beryllium peroxide [Pa-3] / DFT (r2SCAN) / volume 6.5 Å³/atom
Y2Si2O7 [P21/m], +2% biaxial strain in the (001) plane / DFT (PBEsol) / volume 13.1 Å³/atom [expt.: unstrained Y2Si2O7 (P21/m): volume = 12.79 Å³/atom (diffraction)]
MgHfNi4 [F-43m] / DFT (LDA) / volume 12.4 Å³/atom
PdSc3 [Cmcm] / DFT (PBEsol) / volume 20.9 Å³/atom
MgPbSe2Sn3Te3 [Amm2], +0.5% biaxial strain in the (001) plane / DFT (PBEsol) / volume 28.9 Å³/atom
Ba4O10Pb3 [I4/mmm] / DFT (r2SCAN) / volume 16.6 Å³/atom
AlInIr2Mg2Ti2 [P-4m2] / DFT (PBEsol) / volume 15.6 Å³/atom
VSn4S8Se2 [P3m1] / rev-vdW-DF2 / volume 22.5 Å³/atom
CrSb2Ti6 [Amm2], -2% uniaxial strain along [001] / MACE-MPA-0 (machine-learned potential) (remark: doubtful: it relaxed to a cell whose proportions differ from the given one's by over 8%) / volume 17.5 Å³/atom
Sb3ScSe6 [R-3m] / r2SCAN+rVV10 / volume 26.6 Å³/atom
dimanganese boride [I4/mcm], +1.5% uniaxial strain along [100] / BEEF-vdW / volume 8.8 Å³/atom [expt.: unstrained Mn2B (I4/mcm): volume = 9.29 Å³/atom (diffraction)]
titanium [R-3m] / MEAM (force field) / volume 17.6 Å³/atom [expt.: Ti (P63/mmc): volume = 17.66 Å³/atom (diffraction)]
MoO6Sn2 [P4_2/mnm] / PET-OMat-S (machine-learned potential) / volume 12.4 Å³/atom
Al4Co10NiPt [Imm2], -3% uniaxial strain along [100] / SevenNet-0 (machine-learned potential) / volume 11.5 Å³/atom
Co2Sn3 [P-4c2] / DFT (PBEsol) / volume 17.5 Å³/atom
strontium titanium trioxide [I4/m], +1% biaxial strain in the (001) plane / DFT (PBEsol) / volume 14.1 Å³/atom [expt.: unstrained SrTiO3 (Pm-3m): volume = 11.91 Å³/atom (diffraction)]
HfInZr2 [P4/mmm] / PET-OMat-S (machine-learned potential) / volume 22.2 Å³/atom
Cr3Ge [Fm-3m] / DFT (LDA) (remark: doubtful) / volume 11.4 Å³/atom
PbS6Sn5 [C2/m] / PET-OMAD-S (machine-learned potential) / volume 24.0 Å³/atom
half-Heusler CuMgSb, +3% biaxial strain in the (001) plane / DFT (LDA) / volume 19.9 Å³/atom [expt.: unstrained CuMgSb (F-43m): volume = 19.55 Å³/atom (diffraction)]
BaLuO8P2 [P-3m1], at 2 GPa / DFT (r2SCAN) / volume 15.2 Å³/atom
γ-lead tetragermanate / hybrid DFT (HSE06) / volume 12.8 Å³/atom [expt.: volume = 12.59 Å³/atom (diffraction)]
Ag2Ni5Sb [I4/mmm] / DFT (PBEsol) / volume 12.9 Å³/atom
C16H28N2O2Zn [C2] / rVV10 / volume 8.5 Å³/atom [expt.: volume = 8.84 Å³/atom (110 K, diffraction)]
As3FeLa2Rh4 [P-4m2] / HSE03 / volume 18.1 Å³/atom
Cu2MoTe4 [I-42m] / rev-vdW-DF2 / volume 27.3 Å³/atom
Rb2TiClBr5 [I4mm] / PET-OMAD-S (machine-learned potential) / volume 30.7 Å³/atom
As2Ga3P [C2/m], C2/m order with 56% unlike pairs / DFT (PBEsol) / volume 17.9 Å³/atom
IrCo2PtAl4 [R-3m] / DFT (LDA) / volume 12.4 Å³/atom
vanadium-gallium [P6_3/mmc] / DFT (LDA) / volume 12.9 Å³/atom
WNi3AlGa [P4mm] / DFT (r2SCAN) / volume 12.2 Å³/atom
CrLiNaO4 [I-4] / PET-OMat-S (machine-learned potential) / volume 15.4 Å³/atom